Calculated properties

crystal	symmetry	case	experiment	functional	average volume per atom [Å^3/atom]
AlCl3	R-3	at 3 GPa	AlCl3 (C2/m) at ambient pressure: volume 22.09 Å³/atom (diffraction)	r²SCAN+D3(BJ)	20
Al3P2As	Imm2	+0.5% biaxial strain in the (100) plane	-	mBEEF	21
TaPtS3Se	Pm	-	-	rVV10	20
HfTaCu	P4/mmm	-	-	BEEF-vdW	18
NaO2Cl	C2/c	+1% uniaxial strain along [001]	-	PBEsol	15
Mg2Hf4CN	P-3m1	-	-	MACE-MPA-0 (machine-learned potential)	18
CaSiAs2	I-42d	-	-	r²SCAN	24
MgYIr4	F-43m	-	-	PBEsol	17